Compound & Space group & Theory & V/N [Å³ per atom] & experiment \\
\hline
rhombohedral Mg$_{2}$Ti$_{2}$Pt$_{3}$ & No. 160 & r2SCAN meta-GGA & 16.9 & - \\
Li2CaPuF8 & I-4 & r2SCAN meta-GGA & 12.2 & - \\
orthorhombic Ca$_{2}$AuP & No. 38 & r2SCAN meta-GGA & 23.6 & - \\
monoclinic SrPd$_{2}$Bi$_{2}$ & No. 12 & r2SCAN+rVV10 & 25.6 & - \\
tetragonal LiIrGe & No. 129 & r2SCAN meta-GGA & 16.8 & - \\
cubic Cu$_{3}$CoS$_{4}$ & No. 215 & r2SCAN meta-GGA & 18.4 & - \\
Na2TmSbSe4 & P2/m & r2SCAN+rVV10 & 24.9 & - \\
In2RhS4 & Imma & r2SCAN meta-GGA & 21.3 & - \\
Sr2Pd2Zn15 & R-3m & r2SCAN meta-GGA & 16.5 & - \\
Ca2ZnGa & Fm-3m & r2SCAN meta-GGA & 24.3 & - \\
rhombohedral K$_{2}$PbNp$_{3}$S$_{8}$ & No. 160 & r2SCAN+rVV10 & 30.6 & - \\
trigonal Rb$_{3}$Li$_{2}$PbCl$_{9}$ & No. 164 & r2SCAN+rVV10 & 26.6 & - \\
orthorhombic IrCu$_{5}$Al$_{6}$ & No. 71 & r2SCAN meta-GGA & 13.0 & - \\
trigonal Ag$_{4}$GaAl$_{2}$ & No. 156 & r2SCAN meta-GGA & 16.7 & - \\
monoclinic ScPuI$_{6}$ & No. 12 & r2SCAN+rVV10 & 42.5 & - \\
monoclinic KPuGeS$_{3}$ & No. 11 & r2SCAN+rVV10 & 27.3 & - \\
trigonal Pd$_{2}$TeSe$_{6}$ & No. 162 & r2SCAN+rVV10 & 21.4 & - \\
ZrNi5Zn7 & Imm2 & r2SCAN meta-GGA & 13.1 & - \\
orthorhombic silver(I) sulfide (Ag$_{2}$S) & No. 40 & r2SCAN meta-GGA & 22.5 & Ag2S (P21/c): volume = 17.97 Å³/atom (diffraction) \\
orthorhombic La$_{2}$FePdSi$_{4}$ & No. 38 & r2SCAN meta-GGA & 19.1 & - \\
monoclinic Na$_{3}$Tm$_{2}$SbTe$_{6}$ & No. 12 & r2SCAN+rVV10 & 30.6 & - \\
tetragonal MgRhPd$_{2}$B & No. 123 & r2SCAN meta-GGA & 14.0 & - \\
rhombohedral LaIrSi$_{2}$ & No. 166 & r2SCAN meta-GGA & 19.4 & - \\
hexagonal Pt$_{2}$InBi & No. 187 & r2SCAN meta-GGA & 21.6 & - \\
Ca2MgAu4Al3 & P-4m2 & r2SCAN meta-GGA & 20.7 & - \\
monoclinic Pt$_{5}$Ag$_{6}$ & No. 12 & r2SCAN meta-GGA & 16.2 & - \\
Ca2Cr3O8 & P-1 & r2SCAN+U & 11.7 & - \\
orthorhombic La$_{2}$InGa$_{3}$ & No. 69 & r2SCAN meta-GGA & 25.4 & - \\
monoclinic Tl$_{3}$Tm$_{2}$BiTe$_{6}$ & No. 12 & r2SCAN+rVV10 & 33.9 & - \\
KEu(SO4)2 & P-3m1 & r2SCAN meta-GGA & 16.7 & - \\
monoclinic Sc$_{4}$Ag & No. 12 & r2SCAN meta-GGA & 23.1 & - \\
monoclinic Ti$_{2}$GeSi & No. 11 & r2SCAN meta-GGA & 15.3 & - \\